First-principles data

crystal  space group  functional  remark  result  measured
bcc gold  -  DFT-PBE  doubtful  average DOS within approximately ±0.2 eV of the Fermi level 0.287 states/eV per atom  -
rock-salt CsCl  Fm-3m  PET-MAD-S 1.6+D3(BJ) (machine-learned potential)  -  atomic volume 42 Å³ per atom  volume 43.24 Å³/atom (diffraction)